triclinic MgMnB2O5 in P-1 by r2SCAN meta-GGA -> equilibrium crystal shape (ECS) elongation 1.2, equilibrium morphology flatness 1.61, percentage of total facet area from the dominant form in the equilibrium morphology 44 %, mean surface energy of the equilibrium morphology 0.68 J/m^2, formation energy of a 5 nm nanoparticle -2.524 eV per atom, particle sphericity from the Wulff construction 0.777
rhombohedral Sm2InTe in R-3m by r2SCAN+rVV10 -> rigidity modulus 27 GPa, Young's modulus E 71 GPa
Cu3Si in P63/mmc, (21-30) surface by r2SCAN meta-GGA -> surface energy γ 1.29 J/m^2
CrVO4-type InPO4 in Cmcm by HSE06 hybrid DFT -> calculated minimum direct band gap 4.76 eV, bandgap calculated with spin–orbit coupling (SOC) 4.48 eV, mass density 4.73 g/cc, formation energy with respect to competing phases -50 meV/atom; vs observed: band gap 3.8 eV, density 4.9 g/cm³
monoclinic FeCo4Ga in C2/m by r2SCAN meta-GGA -> total magnetic moment per atom 1.64 Bohr magnetons per atom
monoclinic C6H6O8N4F4 in P21/c by r2SCAN+rVV10 -> formation energy -0.70 eV per atom
LaCuSi in P63/mmc by DFT (PBEsol) -> volume 20.7 A^3/atom; vs observed: volume 21.41 Å³/atom (diffraction)
Zr54Os17 in Immm by r2SCAN meta-GGA -> mass density 9.22 g/cc, formation energy with respect to competing phases 21 meV/atom, atomization energy per atom 6.55 eV per atom, density of states at the Fermi energy 0.82 per eV per atom
rhombohedral Pr2NiIr3 in R-3m by r2SCAN meta-GGA -> formation energy -0.63 eV per atom
monoclinic Pb23FeSn8Te32 in Cm by r2SCAN+rVV10 -> volume 33.5 A^3/atom
cubic Ta2ReOs in Fm-3m by r2SCAN meta-GGA -> formation energy -0.43 eV per atom
Nb6ReAu in Pm-3, (110) surface by r2SCAN meta-GGA -> surface energy γ 2.75 J/m^2
tetragonal WCr2 in I4/mmm, without spin polarization by r2SCAN meta-GGA -> mass density 12.30 g/cc, atomization energy per atom 4.75 eV per atom, density of states at the Fermi energy 0.542 per eV per atom
chalcopyrite MgGeSb2 by HSE06 hybrid DFT -> calculated band-gap energy 1.00 eV
tetragonal Cu4GeP8 in I41/a by HSE06 hybrid DFT -> calculated band-gap energy 1.85 eV
tetragonal Ta2N (tantalum heminitride) in P42/mnm by r2SCAN meta-GGA -> total magnetic moment per atom 0.00 Bohr magnetons per atom
Cu2SnTe2Se in Imm2 by r2SCAN+rVV10 -> B_0 58 GPa
(10-10)-oriented trigonal Sc6Zr2N surface in P-3m1 by r2SCAN meta-GGA -> workfunction 3.56 eV
Ta2NbC3 in P-3m1 by r2SCAN meta-GGA -> total magnetic moment per atom 0.00 Bohr magnetons per atom
rhombohedral TaV2C2 in R-3m, dilute Cr impurity by DFT (PBEsol) -> enthalpy of solution of Cr substituting for V 0.63 eV, solution energy of Cr on the V site at saturation 0.63 eV, ΔV per Cr-for-V substitution -1.6 Å³
orthorhombic Mg4Hg3In in Pmmm by RPBE (remark: relaxed again to a volume 9% larger than its try's) -> *OH adsorption energy ΔE from RPBE -1.04 eV, RPBE adsorption energy of Cl -1.49 eV, RPBE adsorption energy of Cl relative to that of OH -0.45 eV
pyrochlore Ho2Mn2O7 by r2SCAN+rVV10 -> electron DOS mass 1.10 m0, density of states effective mass of holes m_dh 4.26 m0, minimum interband spacing to the next-higher band over near-edge electron states 0.00 eV, lightest principal electron mass 1.11 m0, heaviest principal electron mass 1.11 m0, energy of the lowest opposite-spin conduction state above the conduction band minimum 0.54 eV
tetragonal Zn2Fe7O12 in I41/amd by r2SCAN+U -> B_0 182 GPa
NaGe2N3 in Cmc21, (110) surface by HSE06, as a correction to r2SCAN+rVV10 -> HSE06 E_vac − E_VBM at the most stable surface 5.61 eV, HSE06 electron affinity 1.54 eV